Computed values

HSE03 run on ordered W0.5Mo0.5Se2, ultrathin sheet, in-plane εxx = εyy = +4% finished: calculated minimum direct band gap = 1.391 eV
DFT-r2SCAN run on cubic Cu3O12Si4 (Im-3) finished: DOS within ~0.4 eV of EF = 0.239 states/eV per atom, spin polarization near EF = 84.56 %, max. atomic spin moment ms = 0.240 μ_B
DFT-PBEsol run on monoclinic O5WZr (Pm) finished: volume per atom = 14 A^3/atom
rSCAN run on HfSiO4 (Pmmm), at 5 GPa finished: calculated bandgap energy = 2.5 eV [measured: HfSiO4 (amorphous) at ambient pressure: band gap 6.0 eV]
DFT-r2SCAN run on monoclinic MoNb3Ru5Ti (Pm), [100] axis strained uniaxially by +2% finished: calculated bandgap energy = 0.0 eV
DFT-PBEsol run on zinc-blende BP (F-43m), -1.5% uniaxial strain along [111] finished: static εr = 9 [measured: unstrained BP (F-43m): static permittivity 11]
LDA+U run on TiSn2GeO8 (P-1) finished: volume per atom = 11 A^3/atom
DFT-PBEsol run on rhombohedral ordered Ge0.125Si0.875 (R3m), (0001) biaxial strain, ε = -1.6% finished: cell length a = 3.799 Å, c = 38.06 Å, density = 2.819 g/cm3, mean distance to the closest neighbouring atom = 2.338 Å, shortest Si–neighbor distance in the first coordination shell = 2.334 Å, longest Si bond length in the first coordination shell = 2.394 Å
PBE0@PBE run on trigonal ordered In0.75Ga0.25Se (P3m1) finished: calculated minimum direct band gap = 1.627 eV
DFT-r2SCAN run on orthorhombic AsCuO (Pnma) finished: density = 5.786 g/cm3, mean distance to the closest neighbouring atom = 1.879 Å, cell length a = 10.25 Å, b lattice parameter = 3.522 Å, c = 4.912 Å, average nearest-neighbor distance at the 4-coordinate O site = 2.036 Å
DFT-PBE run on orthorhombic Hf3O8Sn (Pmm2) finished: electron effective mass m* = 0.45 mₑ
HSE06@PBE run on orthorhombic ordered Ga0.5Al0.5P0.75As0.25 (Amm2), [010] axis strained uniaxially by +2.4% finished: calculated minimum direct band gap = 2.065 eV
DFT-r2SCAN run on orthorhombic PtRb2S2 (Immm), [100] axis strained uniaxially by -3.6% finished: harmonic average of the effective mass of holes over crystal directions = 1.476 mₑ
MACE-MPA-0 (machine-learned potential) run on monoclinic Li4MgO4Pb (C2/m) (remark: without LO-TO splitting) finished: maximum zone-center phonon frequency (no LO-TO splitting) = 594 cm^-1
DFT-PBEsol run on CrVO4 (Pmn21) (remark: doubtful: the average over energy may be far from the value at the Fermi level itself, and can even change the other way) finished: spin polarization near EF = 92.66 %
revTPSS run on rhombohedral ordered Ga0.4Al0.6P0.8As0.2 (R3m), lattice parameters set to In2Al3P4As values finished: harmonic average of the effective mass of holes over crystal directions = 0.283 mₑ
PBE+D3(BJ) run on monoclinic SSeSn (P2_1/m), (100) biaxial strain, ε = -0.8% finished: longest Sn bond length in the first coordination shell = 2.711 Å, strain along the (100) plane normal = 0.738 %
LDA (VWN) run on NiCoB2 (P21/m) finished: DOS within ~0.2 eV of EF = 0.497 states/eV per atom
DFT-PBE run on tetragonal CoTa2 (I4/mcm) finished: volume per atom = 16 A^3/atom [measured: volume 15.49 Å³/atom (diffraction)]
GW (G0W0@PBE) run on TeZn, (001) biaxial strain, ε = +1.5% finished: calculated bandgap energy = 2.1 eV [measured: unstrained TeZn (F-43m): band gap 2.26 eV (298 K)]
WC run on orthorhombic MgO5Ti2 (Cmc2_1) finished: calculated bandgap energy = 2.8 eV [measured: MgO5Ti2 (Cmcm): band gap 3.6 eV (298 K)]
SevenNet-l3i5 (machine-learned potential) run on Ca3SiO (Pm-3m) finished: volume per atom = 21 A^3/atom [measured: Ca3SiO (Pnma): volume 20.98 Å³/atom (diffraction)]
DFT (LDA) run on CdCl2, ultrathin sheet finished: electron affinity = 4.0 eV
WC run on otavite (CCdO3) (R-3c) finished: volume per atom = 11 A^3/atom [measured: volume 11.39 Å³/atom (diffraction)]
DFT-PBEsol run on orthorhombic CoFeMnNi (Pmm2), [100] axis strained uniaxially by -0.8% finished: DOS within ~0.4 eV of EF = 1.270 states/eV per atom, max. atomic spin moment ms = 2.293 μ_B, energy relative to the unstrained structure = 0.684 meV/atom, uniaxial stress (+ tensile, − compressive) = -2.412 GPa
DFT-PBE run on hexagonal GaN (P6_3/mmc) finished: E − EWZ = 609.8 meV/atom
DFT-PBE run on wurtzite CdSe finished: electron effective mass m* = 0.05 mₑ [measured: electron mass 0.13 m_e (at Γ)]
DFT-PBEsol run on VNbO4 (P-421m) finished: total magnetic moment per atom = 0.3 μB per atom
DFT-PBE run on Hf3V3Al6C10 (P-3m1) finished: DOS within ~0.4 eV of EF = 0.225 states/eV per atom
PBE+D3(BJ) run on trigonal N2SiZn (P3m1) (remark: without LO-TO splitting) finished: maximum zone-center phonon frequency (no LO-TO splitting) = 1008 cm^-1
PET-OMat-S+D3(BJ) (machine-learned potential) run on orthorhombic ordered Hf0.5Zr0.25Ti0.25O2 (C222) finished: volume per atom = 13 A^3/atom
DFT-PBE run on rhombohedral Al3Ga3O12W (R3), at 9 GPa finished: calculated bandgap energy = 3.2 eV